Simulation summary

| compound | space group | method | result | experimental value |
|---|---|---|---|---|
| MgZn2MnS4 | No. 121 | r2SCAN meta-GGA | gap slope with pressure 29.5 meV/GPa; theoretical gap slope with log volume -2.04 eV; theoretical least direct gap slope with log volume -2.04 eV; log moment slope with log volume 0.04; hydrostatic bulk modulus 69.0 GPa | - |
| CoBr2 | P-3m1 | r²SCAN+U+rVV10 | gap slope with pressure -34.6 meV/GPa; theoretical gap slope with log volume 0.75 eV; theoretical least direct gap slope with log volume 0.82 eV; log moment slope with log volume 0.04; hydrostatic bulk modulus 21.6 GPa | bulk modulus 24.9 GPa |
| Sr4CaS5 | I4/mmm | r²SCAN+rVV10 | gap slope with pressure -38.3 meV/GPa; theoretical gap slope with log volume 2.13 eV; theoretical least direct gap slope with log volume 2.07 eV; hydrostatic bulk modulus 55.7 GPa | - |
| RbZnBP2O8 | P-1 | r2SCAN meta-GGA | gap slope with pressure 103 meV/GPa; theoretical gap slope with log volume -3.55 eV; theoretical least direct gap slope with log volume -3.67 eV; hydrostatic bulk modulus 34.7 GPa | - |
| Pb(VO)2(PO4)2 | No. 14 | r²SCAN+U | gap slope with pressure -4.6 meV/GPa; theoretical gap slope with log volume 0.36 eV; theoretical least direct gap slope with log volume 0.46 eV; log moment slope with log volume 0.21; hydrostatic bulk modulus 78.8 GPa | - |
| Ba5Ru3O12 | No. 62 | r2SCAN meta-GGA | gap slope with pressure -7.9 meV/GPa; theoretical gap slope with log volume 0.64 eV; theoretical least direct gap slope with log volume 0.72 eV; log moment slope with log volume 0.60; hydrostatic bulk modulus 80.9 GPa | - |
| Cu3Mo2O8(OH)2 | No. 2 | r2SCAN meta-GGA | gap slope with pressure -28.5 meV/GPa; theoretical gap slope with log volume 1.04 eV; theoretical least direct gap slope with log volume 1.04 eV; log moment slope with log volume -0.02; hydrostatic bulk modulus 36.5 GPa | - |
| Co3Sb(PO4)4 | No. 6 | r²SCAN+U | gap slope with pressure -15.1 meV/GPa; theoretical gap slope with log volume 0.86 eV; theoretical least direct gap slope with log volume 0.88 eV; log moment slope with log volume 0.00; hydrostatic bulk modulus 56.8 GPa | - |
| Cs3Mn4P12O36 | No. 8 | r²SCAN+U | gap slope with pressure -29.1 meV/GPa; theoretical gap slope with log volume 0.97 eV; theoretical least direct gap slope with log volume 1.17 eV; log moment slope with log volume 0.01; hydrostatic bulk modulus 33.4 GPa | - |
| SrYGaS4 | No. 11 | r2SCAN meta-GGA | gap slope with pressure -64.9 meV/GPa; theoretical gap slope with log volume 2.69 eV; theoretical least direct gap slope with log volume 1.13 eV; hydrostatic bulk modulus 41.4 GPa | - |
| Sr6YGa(BO3)6 | R-3 | r2SCAN meta-GGA | gap slope with pressure 82.2 meV/GPa; theoretical gap slope with log volume -7.35 eV; theoretical least direct gap slope with log volume -7.63 eV; hydrostatic bulk modulus 89.3 GPa | - |
| GeSCl2 | Pnna | r²SCAN+rVV10 | gap slope with pressure -251 meV/GPa; theoretical gap slope with log volume 1.85 eV; theoretical least direct gap slope with log volume 1.83 eV; hydrostatic bulk modulus 7.4 GPa | - |
| C5H7ClNO4PZn | No. 14 | r²SCAN+rVV10 | gap slope with pressure 66.8 meV/GPa; theoretical gap slope with log volume -1.31 eV; theoretical least direct gap slope with log volume -1.14 eV; hydrostatic bulk modulus 19.6 GPa | - |
| orthorhombic CsPbBr3 | Pnma | r²SCAN+rVV10 | gap slope with pressure -5.0 meV/GPa; theoretical gap slope with log volume 0.09 eV; theoretical least direct gap slope with log volume 0.38 eV; hydrostatic bulk modulus 18.7 GPa | bulk modulus 17.5 GPa (orthorhombic perovskite, 300 K, high-pressure synchrotron powder XRD) |
| Sr3WO6 (tristrontium tungstate) | No. 14 | r2SCAN meta-GGA | gap slope with pressure 12.6 meV/GPa; theoretical gap slope with log volume -1.48 eV; theoretical least direct gap slope with log volume -1.83 eV; hydrostatic bulk modulus 117 GPa | - |
| C18H46Cl2N2O2Si2 | No. 2 | r²SCAN+rVV10 | gap slope with pressure 336 meV/GPa; theoretical gap slope with log volume -3.85 eV; theoretical least direct gap slope with log volume -2.16 eV; hydrostatic bulk modulus 11.5 GPa | - |
| KVCl4 | No. 82 | r²SCAN+U+rVV10 | gap slope with pressure 10.1 meV/GPa; theoretical gap slope with log volume -0.10 eV; log moment slope with log volume 0.01; hydrostatic bulk modulus 9.6 GPa | - |
| Y7FeCl12 | No. 148 | r²SCAN+rVV10 | gap slope with pressure 31.0 meV/GPa; theoretical gap slope with log volume -0.57 eV; hydrostatic bulk modulus 18.5 GPa | - |
| Mg2NbN3 | No. 15 | r2SCAN meta-GGA | gap slope with pressure -3.4 meV/GPa; theoretical gap slope with log volume 0.53 eV; theoretical least direct gap slope with log volume -0.17 eV; hydrostatic bulk modulus 155 GPa | - |
| Bi2Se2S | Immm | r²SCAN+rVV10 | gap slope with pressure -99.5 meV/GPa; theoretical gap slope with log volume 3.02 eV; theoretical least direct gap slope with log volume 2.30 eV; hydrostatic bulk modulus 30.3 GPa | - |
| Mg7Mn5O12 | P3m1 | r²SCAN+U | gap slope with pressure 24.4 meV/GPa; theoretical gap slope with log volume -3.98 eV; theoretical least direct gap slope with log volume -3.98 eV; log moment slope with log volume 0.10; hydrostatic bulk modulus 163 GPa | - |
| BiMg2MnO6 | No. 146 | r²SCAN+U | gap slope with pressure -2.3 meV/GPa; theoretical gap slope with log volume 0.35 eV; theoretical least direct gap slope with log volume -3.68 eV; log moment slope with log volume 0.71; hydrostatic bulk modulus 152 GPa | - |
| BaMn(PO4)ClF | No. 14 | r²SCAN+U | gap slope with pressure 8.9 meV/GPa; theoretical gap slope with log volume -0.70 eV; theoretical least direct gap slope with log volume -0.73 eV; log moment slope with log volume 0.14; hydrostatic bulk modulus 78.1 GPa | - |
| La2CoF8 | No. 12 | r²SCAN+U | gap slope with pressure -13.6 meV/GPa; theoretical gap slope with log volume 1.12 eV; theoretical least direct gap slope with log volume 0.59 eV; log moment slope with log volume -0.01; hydrostatic bulk modulus 82.7 GPa | - |